MgZn2Te3 in Imm2, No. 44 | DFT (PBE) | hole mass (harmonic mean over directions) 0.254 m_e
Ba3SrSn4O12 in Pmm2, No. 25, -2.4% uniaxial strain along [100] | DFT (PBE) | calculated smallest direct gap 1.405 eV
Ag | DFT-LDA | elastic constant C44 64.51 GPa | Poisson's ratio (Hill average) 0.367 | longitudinal speed of sound in a polycrystal 4.128 km/s | transverse speed of sound in a polycrystal 1.892 km/s | elastic Debye temperature 250.9 K [experimental value: C44 44 GPa (fcc, single crystal), Poisson's ratio 0.379 (298 K), longitudinal speed of sound 3.6 km/s (isotropic), transverse speed of sound 1.66 km/s (polycrystal), Debye temperature 226 K (fcc, calorimetric, low-temperature limit)]
SnGe in F-43m, No. 216 | LDA+SOC (remark: doubtful: it includes the strain energy of another functional's geometry) | formation energy 0.0 eV/atom